Compound  Symmetry  Case  observed  Theory  Remark  Result
L12 MnPt3  -  under biaxial strain of +2% in the (111) plane, other dimensions fixed  unstrained MnPt3 (Pm-3m): saturation moment per atom 1.01 μB  SCAN  -  magnetic moment 1.16 Bohr magnetons per atom
CaRuCu2  #160  -  -  r2SCAN  -  volume 18.8 Å^3/atom
ordered Ta0.25Nb0.75NiGa  #215  -  -  rSCAN  -  calculated electronic band gap 0.25 eV
CuCrO2  #63  at 1.5 GPa  -  TASK  -  magnetic moment 0.00 Bohr magnetons per atom
ordered RbIn0.5Al0.5S2  #10  -  -  r2SCAN  doubtful  hole effective mass (harmonic mean over directions) 0.776 m_e
Ta3Tl  #123  at 3 GPa  -  HISS  -  volume 18.4 Å^3/atom
SrTaP2O8  C2/m  +2% biaxial strain in the (001) plane, other dimensions held  -  PET-OMAD-S (machine-learned potential)  -  frequency of the lowest Γ-point optical mode (negative values denote imaginary frequencies) 52.74 cm-1
KTlPb2Cl6  R3  +3% biaxial strain in the (10-10) plane, other dimensions held  -  PET-MAD-S 1.6 (machine-learned potential)  -  strain energy 7.999 meV atom⁻¹; ⟨σ∥⟩ (tension positive) 1.145 GPa
Ta3Mo2  R-3m  -  -  SevenNet-0 (machine-learned potential)  without LO-TO splitting  highest-frequency Γ mode without LO–TO splitting 161 cm-1
Y3Bi5O4  #5  with the lattice vectors of Y3Sc5O4  -  TM  -  near-Fermi-level density of states (DOS, window half-width ≈ 0.4 eV) 0.251 states/eV per atom
Y2Ag3  #139  -  -  r2SCAN  -  near-Fermi-level density of states (DOS, window half-width ≈ 0.2 eV) 0.612 states/eV per atom; free-carrier plasma energy averaged over all directions 4.287 eV; ħω_p,ab 4.389 eV; bare c-axis plasma frequency ωp,c 4.076 eV; ρ × λ (directional average) 14.33 10⁻¹⁶ Ω m²; resistivity–mean free path product in the basal plane 14.02 10⁻¹⁶ Ω m²
Ti4RhCu  #123  -  -  r2SCAN  -  near-Fermi-level density of states (DOS, window half-width ≈ 0.2 eV) 0.531 states/eV per atom; free-carrier plasma energy averaged over all directions 3.376 eV; ħω_p,ab 3.825 eV; ρ × λ (directional average) 16.85 10⁻¹⁶ Ω m²; resistivity–mean free path product in the basal plane 12.96 10⁻¹⁶ Ω m²; product of resistivity and electron mean free path along the c direction 42.28 10⁻¹⁶ Ω m²
Mg3ZnO4  R-3m  -  -  r2SCAN  -  hole effective mass (harmonic mean over directions) 1.162 m_e
CaCoAuGe2  #22  -  -  r2SCAN  doubtful  volume 18.5 Å^3/atom
KNaS  #129  -  -  PBEsol  -  volume 27.5 Å^3/atom
SrMgCuGa  R3m  -  -  r2SCAN  -  near-Fermi-level density of states (DOS, window half-width ≈ 0.2 eV) 0.558 states/eV per atom; free-carrier plasma energy averaged over all directions 4.725 eV; ħω_p,ab 5.350 eV; bare c-axis plasma frequency ωp,c 3.120 eV; ρ × λ (directional average) 14.88 10⁻¹⁶ Ω m²; resistivity–mean free path product in the basal plane 12.04 10⁻¹⁶ Ω m²
LaZnAl3  I-4m2  -  -  HSE06  -  calculated electronic band gap 0.00 eV
ordered In0.2Ga0.8P0.4Sb0.6  #160  -  -  PBEsol  -  near-Fermi-level density of states (DOS, window half-width ≈ 0.2 eV) 0.034 states/eV per atom; polycrystalline shear modulus in the Voigt-Reuss-Hill approximation 32.84 GPa; VRH Young's modulus 83.03 GPa; single-crystal elastic constant C11 106.5 GPa; single-crystal elastic constant C12 37.43 GPa; single-crystal elastic constant C13 29.93 GPa
Ta2PtPd  #38  with the lattice vectors of Zr2PtPd  -  vdW-DF2  -  near-Fermi-level density of states (DOS, window half-width ≈ 0.2 eV) 1.542 states/eV per atom; average vF 2.035 10⁵ m/s
CoN  #216  -1.5% [110] uniaxial strain  -  r2SCAN  -  frequency of the lowest Γ-point optical mode (negative values denote imaginary frequencies) 638.3 cm-1
Zr4GaN3  Pm-3m  -  -  MACE-MPA-0 (machine-learned potential)  -  polycrystalline shear modulus in the Voigt-Reuss-Hill approximation 111.7 GPa; VRH Young's modulus 277.1 GPa; single-crystal elastic constant C11 393.4 GPa; single-crystal elastic constant C12 70.79 GPa; single-crystal elastic constant C44 86.97 GPa; Poisson's ratio νH in the Hill approximation 0.241
ZnSnF6  #149  -  -  r2SCAN  -  frequency of the lowest Γ-point optical mode (negative values denote imaginary frequencies) 121.0 cm-1; average electronic part of the relative permittivity 2.317; polarization-averaged long-wavelength refractive index 1.522; optical anisotropy Δn (ne − no) 0.020
AgF2H  #194  -  -  r2SCAN  without LO-TO splitting  highest-frequency Γ mode without LO–TO splitting 2018 cm-1
KCN  Pmmn  +6.75% shear strain between [001] and [100]  -  r2SCAN  -  calculated lowest direct bandgap 5.801 eV
NaTbO2  I41/amd  -  -  PET-OMat-S (machine-learned potential)  without LO-TO splitting  highest-frequency Γ mode without LO–TO splitting 406 cm-1
V3Zn4  #191  -  -  HISS  -  volume 14.2 Å^3/atom
Ac4N2SeO2  #12  -  -  HSE06  -  calculated electronic band gap 1.69 eV
BaTl2  #74  -  -  PBEsol  -  near-Fermi-level density of states (DOS, window half-width ≈ 0.2 eV) 0.308 states/eV per atom
AgHfZn4  #191  with the lattice vectors of MgHfZn4  -  r²SCAN+D3(BJ)-ATM  -  calculated electronic band gap 0.00 eV
TiAuIn  F-43m  -  -  WC  -  average electron effective mass 0.55 m_e
Cu2GaZn3  #115  -  -  WC  -  ΔHf 0.04 eV atom⁻¹
ordered Ga0.5Al0.5P0.5Sb0.5  #115  -  -  PET-OMAD-S (machine-learned potential)  without LO-TO splitting  highest-frequency Γ mode without LO–TO splitting 388 cm-1